According to r2SCAN, Hg3SSeTe (P3m1) has a shear modulus (VRH average) of 13.56 GPa, a Young's modulus (Voigt–Reuss–Hill average) of 37.14 GPa, a C11 of 66.41 GPa, a C12 of 41.17 GPa, a C13 of 33.47 GPa and a C33 of 77.78 GPa. According to PET-MAD-S 1.6 (machine-learned potential), orthorhombic O3SrTi (Amm2) has a mean atomic volume of 12 Å³ per atom. When O3SrTi (Pm-3m) is measured, the volume is 11.91 Å³/atom (diffraction). At the PBE level, Al2ScInN4 (I-4m2) shows an enthalpy of formation of -1.0 eV/atom. According to LDA, a sheet of MoSSe (+1% biaxial strain in its plane) has a calculated min. direct gap of 1.413 eV. According to PBE, a two-dimensional crystal of NbS2 has a vacuum work function of 6.1 eV. At the r2SCAN level, tetragonal Cu2LaSb4Y (P4mm) (uniaxial strain ε = -2.4% along [100]) shows a lattice parameter c of 10.45 angstrom, a crystal density of 7.337 g/cm^3, a mean NN distance of 2.877 angstrom, a shortest Y–X distance (X in the first shell) of 3.175 angstrom, a longest Y bond length in the first coordination shell of 3.361 angstrom and a mean lateral strain ε_lat of 0.837 %. According to PET-OMat-S (machine-learned potential), LiPtF6 (R-3) (-0.75% biaxial strain in the (0001) plane) has an E(ε) − E(0) of 0.185 meV/atom and a mean biaxial stress (tension positive) of -0.265 GPa. At the MACE-MPA-0 (machine-learned potential) level, Sn (Fm-3m) shows a mean atomic volume of 27 Å³ per atom. Measurements on Sn (I41/amd) find a volume of 27.06 Å³/atom (298 K, diffraction). According to r2SCAN, tetragonal Hf5Te4 (I4/m) (in the Ti5Te4 lattice) has a mean NN distance of 2.837 angstrom and a mean first-shell distance at the Hf site of 2.929 angstrom. At the LDA level, trigonal ordered InTe0.25Se0.25S0.5 (P3m1) (remark: doubtful: the gap is so narrow that the bands may be crossed or inverted) shows a calculated min. direct gap of 0.097 eV. At the PBEsol+D3 level, GaBNP (P-6m2) (+2.4% uniaxial strain along [11-20], other dimensions held) (remark: doubtful: the gap is so narrow that the bands may be crossed or inverted) shows a calculated min. direct gap of 0.383 eV. According to r2SCAN, tetragonal BaClSbSr (P4/mmm) has a compression modulus of 31 GPa.